Crystal, Space group, System, Functional, Remark, Result, experimental value
γ-Li3BN2, -, -, HSE06 hybrid DFT, -, theoretical bandgap energy 4.5 eV, -
Ir3Zr5, "P63/mcm, #193", -, r2SCAN meta-GGA, -, V/N 19 Å^3/atom, Ir3Zr5 (P6122): volume 20.09 Å³/atom (diffraction)
Al2Fe3Si4(011) surface, "Cmcm, #63", no spin, r2SCAN meta-GGA, -, work function 4.5 eV, -
Li8Sb2Te, Immm, -, r2SCAN meta-GGA, -, net magnetic moment μ 0.0 μB/atom, -
Li6FeH8, Fm-3m, -, the RPA on the volume (on r2SCAN's orbitals), -, V0 (RPA) 7.90 Å^3/atom, -
Bi4Pt3La3, "I-43d, #220", -, r2SCAN+rVV10, -, formation energy from the elements -1.0 eV per atom, -
AgO(110) surface, "P21/c, #14", -, r2SCAN meta-GGA, may be polar, specific surface energy 0.9 J/m^2, -
SrGa2Ge2O8, P21/c, -, HSE06 hybrid DFT, -, theoretical minimum direct energy gap 5.16 eV, -